At the WC level, neutral interstitial fluorine in AlSeO4F in P-1, triclinic (calculated in a cell of 28 atoms) shows a total spin moment per cell of 1 μ_B and a maximum local spin moment of 0.571 μ_B. According to r²SCAN, Mn4FePtNi4 in P4/m has a calculated energy band gap of 0.0 eV. At the r2SCAN+SOC level, a neutral vacancy on the yttrium sublattice in YCu2Ga2 in I4/mmm, tetragonal (25-atom supercell, elemental reference states) (remark: doubtful: it includes the strain energy of another functional's geometry) shows a formation enthalpy of 4.4 eV. At the WC level, a (110)-oriented surface of In2Ge in Fm-3m, cubic (slab thickness = 9.5 Å) shows an E_vac − EF of 4.0 eV. According to HSE06, a 2D form of ScGeSe3 in Cmc21, orthorhombic (2-layer) has an average DOS within approximately ±0.2 eV of the Fermi level of 0.175 states/eV per atom. At the optB86b-vdW level, a gallium-on-tin substitution (next to 6 S) in ordered SnS1.2Se0.8 in Cm, monoclinic (1 out of 10) shows a calculated largest spacing between adjacent energy levels near the Fermi level of 0.791 eV and a calculated E_LUMO − E_HOMO of 0.000 eV. Experiment gives undoped SnS1.2Se0.8 (alloy, P-3m1) a band gap of 1.71 eV (300 K, piezoreflectance). According to HSE06, the (010) surface of Cu2CdGeSTe3 in Cm (12.7 Å film) has a calculated min. direct gap of 1.252 eV. According to PBEsol, a (10-10)-oriented surface of SrIrZn2 in P63/mmc, hexagonal (slab thickness = 7.4 Å) has an E_surf of 1.1 J m⁻².